Ga2S2Te (space group I41md); TPSS; calculated band gap: 2.17 eV
ordered Mg0.25Zn0.75O (space group P-43m), +1.5% strain applied along the [001] axis; HSE06; calculated band gap: 2.90 eV [experiment: Mg0.25Zn0.75O (alloy, P63mc): band gap 3.83 eV (film, optical absorption)]
tetragonal YOCl (space group P4/nmm), +1.5% isotropic strain within the (001) plane; mBJ; calculated band gap: 6.06 eV
Cu3In4 (space group I4/mmm), -1.5% isotropic strain within the (100) plane; PBEsol; calculated band gap: 0.00 eV